Computed values

- K3Cr2P3S12 (space group P21/c): vdW-DF3-opt2 (remark: it relaxed far from the starting structure; in its own antiferromagnetic order) net moment 0.00 μB per atom
- spinel CoCr2O4 (space group Fd-3m): PBE0 electronic permittivity 4.66
- trigonal BaCu2GeS4 (space group P3121, trigonal): rVV10 energy of formation -0.87 eV per atom
- B1 lanthanum phosphide: vdW-DF-cx volume 26.9 Å³ per atom [measured: volume 27.18 Å³/atom (diffraction)]
- rock-salt CaO (space group Fm-3m): PBE+D3 (remark: without LO-TO splitting) top optical phonon 276 cm⁻¹ [measured: highest zone-centre phonon 295 cm⁻¹ (infrared dielectric response)]
- cubic Cr2Se4Zn (space group Fd-3m, cubic): PBE+U volume 21.7 Å³ per atom
- cubic IrSn2 (space group Fm-3m, cubic): OFR2 energy of formation -0.30 eV per atom
- δ-yttrium sulfide (space group P21/m, monoclinic): r²SCAN+D4 lattice constant a 10.173 Å, lattice constant b 4.019 Å, lattice constant c 17.582 Å, cell angle β 98.64 degrees
- hexagonal terbium indate (TbInO3) (space group P63cm, hexagonal), at the r2SCAN geometry: B3LYP (remark: 4f levels left out) calculated band gap 3.88 eV
- monoclinic Na2O12Se4Zn3 (space group C2/c, monoclinic): HSE calculated band gap 5.32 eV
- orthorhombic dimolybdenum carbide: r²SCAN+rVV10 volume 12.3 Å³ per atom
- orthorhombic chromium arsenide (CrAs) (space group Pnma, orthorhombic): r²SCAN spin moment of Cr 2.83 μB, spin moment of As 0.00 μB [measured: ordered moment 1.67 μB (MnP type, for Cr, double helix)]